First-principles data

formula & symmetry & system & theory & remark & electron affinity [eV] & lab value \\
\hline
SnGeH & - & two-dimensional structure, outermost H replaced by Cl & PBE+SOC & - & 6.0 & - \\
3R-WS2 & R3m & sheet, 2 layers & PBE+D3(BJ) & doubtful & 3.8 & - \\
cubic gallium arsenide(110) & - & 18.1 Å slab & PBEsol & - & 4.1 & electron affinity = 4.07 eV (single crystal, (110) face, photoelectric threshold minus gap) \\
Rb2PtC2(11-20) & P-3m1, #164 & 8.2 Å slab & r2SCAN & - & 1.7 & - \\
wolframite-type zinc tungstate(001) & - & 7.5 Å slab & PBE & - & 4.8 & - \\
BiSb3Te5Se & - & two-dimensional structure & HSE06@PBE & doubtful & 4.0 & - \\
InGaAl3As5(11-20) & R3m, #160 & 8.2 Å slab & HSE06 & - & 3.8 & - \\
KAlMo2O8 & P-3m1 & (10-10) surface, 4.9 Å film & PBE & - & 5.9 & - \\
BaCd2Sb2(10-11) & P-3m1, #164 & 7.3 Å slab & PBEsol & - & 3.2 & - \\
PbZnSSe(10-10) & P63mc, #186 & 3.4 Å slab & PBE & - & 3.8 & - \\
GaAl2P2As(010) & Imm2, #44 & 9.8 Å slab & HSE06@PBE & - & 4.3 & - \\
Si2GeSn(11-20) & P3m1, #156 & d_slab = 6.2 Å, hydrogen termination & rVV10 & - & 3.2 & - \\
Ga2SeS & - & two-dimensional structure & HSE06@PBE & doubtful & 3.7 & - \\
MgPbS2(010) & Pmmn, #59 & 17.1 Å slab & PBEsol & - & 3.2 & - \\
orthorhombic germanium selenide & - & two-dimensional structure, 5L & LDA & - & 4.2 & GeSe (Pnma): electron affinity = 4.27 eV (ionisation energy less the band gap) \\
B1 lanthanum arsenide(001) & - & 6.2 Å slab & r2SCAN & - & 3.4 & - \\